hexagonal CoCu (No. 187), (11-20) surface plane, film 4.9 angstroms in thickness; PBEsol; avg. NN distance r_NN: 2.349 Å; z_max − z_min of the slab's atomic positions: 3.644 Å; smallest interatomic separation: 2.297 Å
hexagonal SnGe3 (No. 186), neutral V_{Ge} (next to 3 Ge and 1 Sn), periodic cell with 32 atoms; WC; DOS near E_F (about ±0.4 eV): 0.236 states/eV per atom
monoclinic Sc3AlN4 (No. 12), (010) surface plane, film 4.6 angstroms in thickness; HSE03; calculated bandgap energy: 1.13 eV
trigonal LiGaSSe (No. 156), neutral V_{S}, 36-atom supercell, referenced to the pure elements; SevenNet-l3i5 (machine-learned potential); ΔE_f: 1.40 eV
rhombohedral CsRbH2 (No. 166), (11-20) surface plane, film 6.6 angstroms in thickness; PBE; z_max − z_min of the slab's atomic positions: 4.448 Å; smallest interatomic separation: 2.962 Å
monoclinic SnSi5Ge6 (No. 6), neutral O_{i}, 24-atom supercell, referenced to the pure elements; SevenNet-l3i5 (machine-learned potential) (remark: doubtful); ΔE_f: -1.79 eV
monoclinic In2Al5GaN2As6 (No. 8); PBE+D2 (remark: doubtful: it includes the strain energy of another functional's geometry); mixing energy relative to InGa3NAs3 and InAl3NAs3 in the Pmm2 structure: 9.699 meV per atom
monoclinic TaWSe4 (No. 12), isolated sheet, 1-layer slab; PBE+D3(BJ); E_f: -0.55 eV per atom
AlBN2, film, in (11-20) orientation,, ≈7-Å-thick layer, film plane {110} in the underlying cubic frame, outermost Al exchanged for Sb; PBEsol; CBM depth below vacuum: 2.96 eV
mohite (dicopper tin trisulfide); r2SCAN; atomic volume: 20.0 Å³/atom; vs experiment: volume 20.06 Å³/atom (293 K, diffraction)
HfS2, neutral S vacancy in a sheet, 36-atom cell, S-rich; PBEsol (remark: doubtful); ΔE_f: 3.40 eV
orthorhombic tungsten telluride (No. 31), isolated sheet, 1-layer slab; PBE+D3(BJ); work function φ: 4.34 eV; vs experiment: WTe2 (Pmn21): work function 4.9 eV ((001) face, laser ARPES)
TaSnSe4 (P2/m); vdW-DF-C09; atomic volume: 24.9 Å³/atom
InGaSeTe (R3m), sheet, 3 layers; HSE06@PBE; calculated minimum direct band gap: 1.271 eV
monoclinic WMo2Se6 (No. 8); PBE+D3(BJ); E_f: -0.64 eV per atom
zinc-blende CuCl (F-43m), (110) surface, 17.3 Å film; PBE+D3(BJ) (remark: doubtful: the cells may differ in a second way, such as a distortion that only some of them made, so their differences needn't come from the stated change); VBM depth below vacuum: 5.37 eV
orthorhombic GaAlP2 (No. 31), (100) surface plane, film 3.8 angstroms in thickness; rSCAN; VBM depth below vacuum: 6.20 eV
tetragonal CdGa2GeN4 (No. 82), neutral Ge_{Cd}, 32-atom supercell, referenced to the pure elements; PBE+D3(BJ) (remark: doubtful: it includes the strain energy of another functional's geometry); ΔE_f: 1.76 eV
m-zirconium dioxide; PET-OMAD-S (machine-learned potential); atomic volume: 11.6 Å³/atom; vs experiment: volume 11.74 Å³/atom (diffraction)
monoclinic Si4GeSn3 (No. 3); PET-MAD-S 1.6 (machine-learned potential); Hill-averaged shear modulus G_H: 34.91 GPa; polycrystalline Young's modulus (Hill): 88.27 GPa
orthorhombic Ge5Si (No. 44), (010) surface plane, 6.0 Å film with H-terminated surfaces; HSE06@PBE; CBM depth below vacuum: 3.22 eV
monoclinic Mo2S3Te (No. 8), isolated sheet, 1-layer slab; PET-OMat-S+D3(BJ) (machine-learned potential); E_f: -0.73 eV per atom
2H-tin(IV) sulfide (No. 164), isolated sheet, 4-layer; LDA; CBM depth below vacuum: 5.57 eV; vs experiment: SnS2 (P-3m1): electron affinity 4.16 eV (single crystal, 300 K, slight surface contamination, possible band bending, XPS and IPES)
trigonal HfWVC3 (No. 156), (11-20) surface plane, film 7.8 angstroms in thickness; PET-OMAD-S (machine-learned potential); E_surf: 3.14 J/m^2